DFT results

[DFT (PBEsol)] BiPb2NbO6 (Pmm2) (remark: doubtful): hole eff. mass (directional harmonic avg.) = 1.501 m_0
[DFT-LDA] indium(III) sulfide (In2S3) (Imm2): formation energy = -0.61 eV per atom [lab value: In2S3 (I41/amd): formation enthalpy -355.8 kJ/mol (298 K)]
[rSCAN] rock salt silver chloride, uniaxially strained by +1.5% along [110], zero transverse strain: electron band mass = 0.28 m_0 [lab value: unstrained AgCl (Fm-3m): electron mass 0.431 m_e (polaron mass, cyclotron resonance)]
[PET-OMAD-S+D3(BJ) (machine-learned potential)] lithium tantalate (LiTaO3) (P4/mbm): elastic modulus C44 = 64.47 GPa, Poisson's ratio (Voigt–Reuss–Hill average) = 0.239, polycrystalline P-wave velocity = 6.513 km s⁻¹, transverse wave speed cT in a polycrystalline solid = 3.814 km s⁻¹, Debye temperature from elastic wave velocities = 564.6 K [lab value: LiTaO3 (R3c): longitudinal speed of sound 6.19 km/s (acoustic velocity for backward Brillouin scattering); LiTaO3 (trigonal, R3c): Poisson's ratio 0.207 (298 K, Hill average of single-crystal elastic constants), transverse speed of sound 3.514 km/s (298 K, Hill average of single-crystal elastic constants), Debye temperature 527.6 K (298 K, from elastic constants, Hill average of single-crystal elastic constants)]
[PET-MAD-S 1.6 (machine-learned potential)] NbVGa6 (C2/m): lowest Γ-point phonon frequency excluding acoustic modes (imaginary reported as negative) = 92.74 cm^-1
[r2SCAN meta-GGA] Sb2AsPSe8, sheet: hole eff. mass (directional harmonic avg.) = 0.158 m_0
[LDA+U] cubic spinel trimanganese tetraoxide (Fd-3m): DOS within ~0.4 eV of EF = 0.483 states/eV per atom, spin polarization near the Fermi level = 99.50 %, highest spin moment of any atom = 4.334 Bohr magnetons [lab value: Mn3O4 (hausmannite, I41/amd): ordered moment 3.78 μB (for Mn, 29 K, tetrahedral A site)]
[PBE+D3] Al2AsSb (R3m), +1.6% biaxial strain in the (0001) plane: calculated Eg (direct) = 0.288 eV
[r2SCAN meta-GGA] fluorite-type lutetium dihydride, (001) in-plane biaxial strain of -3%: average volume per atom = 10.1 A^3/atom [lab value: unstrained LuH2 (Fm-3m): volume 10.62 Å³/atom (diffraction)]
[DFT (PBEsol)] C5Si3 (P3m1), under 2 GPa pressure: average volume per atom = 9.0 A^3/atom
[DFT (PBE)] ordered WGe0.5Si1.5 (Amm2), -1% strain applied along the [100] axis: longest W–X distance (X = first-shell neighbor) = 2.734 Å, average lateral strain = 0.150 %
[DFT (PBEsol)] InAl3N4 (P3m1) (remark: without LO-TO splitting): highest-frequency Γ mode without LO–TO splitting = 806 cm^-1